First-principles data

1. chalcopyrite ZnSnAs2 [I-42d]: r²SCAN V/N 25.3 Å3/atom [observed: volume = 25.04 Å³/atom (diffraction)]
2. HgNaCsSe2 [I-4m2]: LAK V/N 32.0 Å3/atom
3. SnZnTi2 [C2/m]: SG4 V/N 16.7 Å3/atom
4. Au3C [R-3m]: r²SCAN+rVV10 V/N 19.0 Å3/atom